crystal, symmetry, method, cell volume per atom [Å³ per atom], experiment
sulvanite-type copper niobium selenide, -, HSE06, 23.6, -
(H3O)Na3(SO4)2·H2O, P1, r2SCAN, 12.9, -
triclinic Be2BH4F3, "P-1, no. 2", r²SCAN+rVV10, 9.6, -
RaV2H6, Fd-3m, r2SCAN, 11.2, -
orthorhombic Co5Y, "Cmmm, no. 65", r2SCAN, 13.9, Co5Y (P6/mmm): volume 13.88 Å³/atom (diffraction)
tetragonal PtIr3FeZr, "I4/mmm, no. 139", r2SCAN, 14.9, -
hexagonal FeCa6N5, "P63/mcm, no. 193", r2SCAN, 17.0, -
orthorhombic FeTh6Ge3, "Immm, no. 71", r2SCAN, 26.4, -
KTl5S3, P31m, r²SCAN+rVV10, 30.3, -
sanguite (potassium trichloridocuprate(II)), -, r²SCAN+rVV10, 23.2, volume 24.06 Å³/atom (diffraction)
monoclinic hafnium(IV) bromide, "P2/c, no. 13", r²SCAN+rVV10, 31.7, -
orthorhombic Ni2ReW, "Pmmn, no. 59", r2SCAN, 12.8, -
tetragonal UMg3N4, "I4/mmm, no. 139", r2SCAN, 11.4, -
Ca2Ir2Ge, C2/c, r2SCAN, 20.8, -
Bi2SCl, R-3m, r²SCAN+rVV10, 30.5, -
KBaZn2Sb4, P4mm, r²SCAN+rVV10, 30.0, -
orthorhombic MoLuI2Cl4, "Pmma, no. 51", r²SCAN+U, 35.1, -
tetragonal HgBiOSeF, "P4/nmm, no. 129", optB86b-vdW, 20.6, -
orthorhombic HgCuSbTeSe2, "Cmc21, no. 36", r²SCAN+rVV10, 26.9, -
monoclinic UO2(OH)2·H2O, "C2/c, no. 15", r²SCAN+rVV10, 10.9, -
monoclinic Cu2Na2CsCl7, "P2/c, no. 13", r²SCAN+rVV10, 24.0, -
cubic Mg3Li5N4, "P-43m, no. 215", r2SCAN, 10.1, -
tetragonal Sm2SiO4Te, "P4/nbm, no. 125", PBE, 16.2, Sm2SiO4Te (P21/c): volume 16.62 Å³/atom (diffraction)
hexagonal PtGdSi, "P63/mmc, no. 194", PBE, 20.6, -
rhombohedral RbZn2BO3Br2, "R32, no. 155", HSE06, 23.8, -
rhombohedral VLiCl3, "R-3, no. 148", r²SCAN+U+rVV10, 19.5, -
tetragonal lanthanum oxysulphide, "I4/mmm, no. 139", PBE, 20.0, La2O2S (P-3m1): volume 19.70 Å³/atom (diffraction)
Hf5Zr4B2C8, R-3m, r2SCAN, 12.3, -
HfNiIr2, P4/mmm, r2SCAN, 14.5, -
monoclinic V5F12, "P2, no. 3", r²SCAN+U, 12.2, -
Li3Co2O5, P-1, r²SCAN+U, 7.9, -
monoclinic Lu4Ca3O9, "C2/m, no. 12", r2SCAN, 13.4, -